InAl$_2$NAs$_2$ in I-4m2, tetragonal / PET-OMat-S (machine-learned potential) / stiffness matrix element C44 41.95 GPa / Poisson's ratio ν$_H$ in the Hill approximation 0.306 / empirically estimated Vickers hardness 5.409 GPa / longitudinal wave speed c$_L$ in a polycrystal 5.231 km s⁻¹ / transverse elastic wave velocity in the polycrystal 2.767 km s⁻¹ / Θ$_D$ (elastic) 341.1 K
lanthanum gold antimonide (LaAuSb$_2$) in P4/nmm, tetragonal / PET-OMAD-S (machine-learned potential) / stiffness matrix element C44 27.59 GPa / Poisson's ratio ν$_H$ in the Hill approximation 0.309 / longitudinal wave speed c$_L$ in a polycrystal 3.377 km s⁻¹ / transverse elastic wave velocity in the polycrystal 1.775 km s⁻¹ / Θ$_D$ (elastic) 201.3 K
CuIr intermetallic in P-3m1, trigonal / SevenNet-0 (machine-learned potential) / stiffness matrix element C44 43.20 GPa / Poisson's ratio ν$_H$ in the Hill approximation 0.378 / longitudinal wave speed c$_L$ in a polycrystal 4.383 km s⁻¹ / transverse elastic wave velocity in the polycrystal 1.940 km s⁻¹ / Θ$_D$ (elastic) 273.8 K
palladium monosulfide in P4$_2$/mmc, tetragonal / PBE / stiffness matrix element C44 14.40 GPa / Poisson's ratio ν$_H$ in the Hill approximation 0.401 / longitudinal wave speed c$_L$ in a polycrystal 4.628 km s⁻¹ / transverse elastic wave velocity in the polycrystal 1.879 km s⁻¹ / Θ$_D$ (elastic) 236.3 K
SnGeSSe in R3m / PBEsol / stiffness matrix element C44 40.27 GPa / Poisson's ratio ν$_H$ in the Hill approximation 0.244 / longitudinal wave speed c$_L$ in a polycrystal 4.030 km s⁻¹ / transverse elastic wave velocity in the polycrystal 2.346 km s⁻¹ / Θ$_D$ (elastic) 273.4 K
LiI in P63mc / PET-OMAD-S (machine-learned potential) / stiffness matrix element C44 3.45 GPa / Poisson's ratio ν$_H$ in the Hill approximation 0.386 / longitudinal wave speed c$_L$ in a polycrystal 2.343 km s⁻¹ / transverse elastic wave velocity in the polycrystal 1.011 km s⁻¹ / Θ$_D$ (elastic) 107.4 K [experimental value: LiI (Fm-3m): Poisson's ratio = 0.264 (single crystal, 300 K), transverse speed of sound = 1.608 km/s (isotropic speed), Debye temperature = 176 K (from elastic constants); LiI (NaCl structure, Fm-3m): longitudinal speed of sound = 2.844 km/s (polycrystal, derived from elastic constants and density, VRH average)]
aluminum vanadium carbide (AlVC$_2$) in R-3m, rhombohedral / PET-OMat-S (machine-learned potential) / stiffness matrix element C44 144.6 GPa / Poisson's ratio ν$_H$ in the Hill approximation 0.221 / longitudinal wave speed c$_L$ in a polycrystal 9.833 km s⁻¹ / transverse elastic wave velocity in the polycrystal 5.882 km s⁻¹ / Θ$_D$ (elastic) 922.4 K
fluorite-type PtGa$_2$ / PBEsol / stiffness matrix element C44 29.11 GPa / Poisson's ratio ν$_H$ in the Hill approximation 0.417 / longitudinal wave speed c$_L$ in a polycrystal 3.870 km s⁻¹ / transverse elastic wave velocity in the polycrystal 1.460 km s⁻¹ / Θ$_D$ (elastic) 190.6 K
calcium copper selenide (CaCuSe$_2$) in P4/mmm, tetragonal / SevenNet-l3i5 (machine-learned potential) / stiffness matrix element C44 6.94 GPa / Poisson's ratio ν$_H$ in the Hill approximation 0.372 / longitudinal wave speed c$_L$ in a polycrystal 3.764 km s⁻¹ / transverse elastic wave velocity in the polycrystal 1.699 km s⁻¹ / Θ$_D$ (elastic) 200.2 K
lanthanum cadmium germanide (LaCdGe) in P6$_3$mc, hexagonal / PET-OMAD-S (machine-learned potential) / stiffness matrix element C44 44.07 GPa / Poisson's ratio ν$_H$ in the Hill approximation 0.255 / longitudinal wave speed c$_L$ in a polycrystal 3.963 km s⁻¹ / transverse elastic wave velocity in the polycrystal 2.273 km s⁻¹ / Θ$_D$ (elastic) 256.8 K
LiO$_3$Br in R3m, rhombohedral / SevenNet-0 (machine-learned potential) / stiffness matrix element C44 1.68 GPa / Poisson's ratio ν$_H$ in the Hill approximation 0.359
columbium in Im-3m, cubic / PBEsol / stiffness matrix element C44 17.45 GPa / Poisson's ratio ν$_H$ in the Hill approximation 0.423 / longitudinal wave speed c$_L$ in a polycrystal 5.026 km s⁻¹ / transverse elastic wave velocity in the polycrystal 1.831 km s⁻¹ / Θ$_D$ (elastic) 238.8 K [experimental value: C44 = 28.7 GPa (single crystal, 300 K), Poisson's ratio = 0.38, longitudinal speed of sound = 5.1 km/s (298 K), transverse speed of sound = 2.039 km/s (bcc, polycrystal, textured, <110> along BD), Debye temperature = 277 K (calorimetric, low-temperature specific heat)]
trimagnesium diphosphide in P-3m1, trigonal / PET-OMat-S (machine-learned potential) / stiffness matrix element C44 28.82 GPa / Poisson's ratio ν$_H$ in the Hill approximation 0.312 / longitudinal wave speed c$_L$ in a polycrystal 6.521 km s⁻¹ / transverse elastic wave velocity in the polycrystal 3.405 km s⁻¹ / Θ$_D$ (elastic) 420.4 K
ordered Ge$_{0.75}$Si$_{0.25}$ in P3m1, trigonal / PBEsol / stiffness matrix element C44 40.75 GPa / Poisson's ratio ν$_H$ in the Hill approximation 0.223 / empirically estimated Vickers hardness 7.612 GPa / longitudinal wave speed c$_L$ in a polycrystal 5.517 km s⁻¹ / transverse elastic wave velocity in the polycrystal 3.294 km s⁻¹ / Θ$_D$ (elastic) 387.5 K
cobalt monoboride in Pm-3m, cubic / PBEsol / stiffness matrix element C44 124.3 GPa / Poisson's ratio ν$_H$ in the Hill approximation 0.322 / longitudinal wave speed c$_L$ in a polycrystal 8.301 km s⁻¹ / transverse elastic wave velocity in the polycrystal 4.255 km s⁻¹ / Θ$_D$ (elastic) 728.2 K [experimental value: CoB (Pnma): Debye temperature = 696 K (calorimetric, low-temperature specific heat)]
BeCdSSe in P3m1, trigonal / PET-OMat-S (machine-learned potential) / stiffness matrix element C44 23.98 GPa / Poisson's ratio ν$_H$ in the Hill approximation 0.323 / longitudinal wave speed c$_L$ in a polycrystal 4.414 km s⁻¹ / transverse elastic wave velocity in the polycrystal 2.259 km s⁻¹ / Θ$_D$ (elastic) 270.9 K
NbCu$_2$Ir intermetallic in P4/mmm, tetragonal / PET-MAD-S 1.6 (machine-learned potential) / stiffness matrix element C44 53.03 GPa / Poisson's ratio ν$_H$ in the Hill approximation 0.386 / longitudinal wave speed c$_L$ in a polycrystal 4.488 km s⁻¹ / transverse elastic wave velocity in the polycrystal 1.937 km s⁻¹ / Θ$_D$ (elastic) 269.8 K
NaTaP2 in R-3m / SevenNet-l3i5 (machine-learned potential) / stiffness matrix element C44 42.10 GPa / Poisson's ratio ν$_H$ in the Hill approximation 0.320 / longitudinal wave speed c$_L$ in a polycrystal 4.304 km s⁻¹ / transverse elastic wave velocity in the polycrystal 2.216 km s⁻¹ / Θ$_D$ (elastic) 275.9 K
barium fluosilicate in R-3m, rhombohedral / PET-OMAD-S (machine-learned potential) / stiffness matrix element C44 18.21 GPa / Poisson's ratio ν$_H$ in the Hill approximation 0.298 / longitudinal wave speed c$_L$ in a polycrystal 4.545 km s⁻¹ / transverse elastic wave velocity in the polycrystal 2.436 km s⁻¹ / Θ$_D$ (elastic) 344.1 K
antifluorite dilithium telluride / PBEsol / stiffness matrix element C44 21.25 GPa / Poisson's ratio ν$_H$ in the Hill approximation 0.219 / longitudinal wave speed c$_L$ in a polycrystal 3.863 km s⁻¹ / transverse elastic wave velocity in the polycrystal 2.317 km s⁻¹ / Θ$_D$ (elastic) 270.9 K
WGeSi in I4mm / PET-OMAD-S (machine-learned potential) / stiffness matrix element C44 151.7 GPa / Poisson's ratio ν$_H$ in the Hill approximation 0.195 / longitudinal wave speed c$_L$ in a polycrystal 6.020 km s⁻¹ / transverse elastic wave velocity in the polycrystal 3.706 km s⁻¹ / Θ$_D$ (elastic) 503.4 K
chalcopyrite CuGaSe2 in I-42d / PET-OMAD-S (machine-learned potential) / stiffness matrix element C44 38.16 GPa / Poisson's ratio ν$_H$ in the Hill approximation 0.320 / longitudinal wave speed c$_L$ in a polycrystal 4.286 km s⁻¹ / transverse elastic wave velocity in the polycrystal 2.204 km s⁻¹ / Θ$_D$ (elastic) 264.3 K [experimental value: Debye temperature = 280 K (chalcopyrite)]
KO$_3$Br in R3m, rhombohedral / PBEsol / stiffness matrix element C44 15.36 GPa / Poisson's ratio ν$_H$ in the Hill approximation 0.218 / longitudinal wave speed c$_L$ in a polycrystal 3.431 km s⁻¹ / transverse elastic wave velocity in the polycrystal 2.060 km s⁻¹ / Θ$_D$ (elastic) 265.8 K
TiAgIrAl intermetallic in F-43m, cubic / PBEsol / stiffness matrix element C44 82.39 GPa / Poisson's ratio ν$_H$ in the Hill approximation 0.392